Computed values

With DFT-PBEsol, we obtain for TaRu (space group P4/mmm) (+1.5% strain applied along the [001] axis) an atomic volume of 15.6 Å^3/atom. When unstrained TaRu (P4/mmm) is measured, the volume is 15.79 Å³/atom (diffraction).

With DFT-PBEsol, we obtain for Ba2SO (space group C2/m) (P2/m configuration, 25% heteroatomic pairs) an atomic volume of 25.2 Å^3/atom.